First-principles data

Q: What does PBEsol+DMFT give for Ti2TaMoS8 (space group Pmm2)?
A: The calculated electronic band gap is 0.0 eV.

Q: What does B3LYP give for Ba2Lu2S5 (space group Ima2)?
A: The calculated electronic band gap is 3.3 eV.

Q: What does HSE06@PBE give for a 2D slab of diantimony trisulfide?
A: The calculated electronic band gap is 2.0 eV.

Q: What does DFT-r2SCAN give for Ga4SSe5 (space group C2/m) (on the lattice of In4SSe5)?
A: The calculated electronic band gap is 0.0 eV.

Task: estimate the DFT-HSE06 result for BaNiO2 (space group Cmcm) (+2.4% biaxial strain in the (100) plane).
Answer: calculated electronic band gap 3.0 eV

Task: estimate the r2SCAN+rVV10 result for NbSn2S6 (space group C2/m) (+3% uniaxial strain along [001]).
Answer: calculated electronic band gap 0.0 eV

Task: estimate the DFT (LDA) result for WCl3Br (space group C2/m) (at 2 GPa).
Answer: calculated electronic band gap 0.0 eV

Task: estimate the DFT-HSE06 result for C11b niobium disilicide (+4.5% shear strain between [100] and [001]).
Answer: calculated electronic band gap 0.0 eV
Experimentally, unstrained NbSi2 (P6222) has a band gap of 0 eV (a metal, no gap).